DFT results

fergusonite LaNbO4, neutral point defect Va_O (4-fold site), simulation box of 24 atoms | HSE06@PBE | calculated max. energy gap near EF: 3.554 eV | calculated E_LUMO − E_HOMO: 1.810 eV; vs expt.: undoped LaNbO4 (monoclinic fergusonite, C2/c): band gap = 4.35 eV (powder, UV-vis diffuse reflectance)